Computed values

GGA-PBEsol run on Ga4AlN2Sb3 in R3m finished: formation energy from the elements = 0.15 eV/atom
SevenNet-l3i5 (machine-learned potential) run on SiC in #194 finished: formation energy from the elements = 0.61 eV/atom [experiment: SiC (F-43m): formation enthalpy = -73.19 kJ/mol (298.15 K)]
optB86b-vdW run on IrPt₃Si₂ in #8 (remark: doubtful: it includes the strain energy of another functional's geometry) finished: formation energy from the elements = -0.67 eV/atom
SevenNet-0+D3(BJ) (machine-learned potential) run on Zn₂OCl₂ in #164 finished: formation energy from the elements = -1.22 eV/atom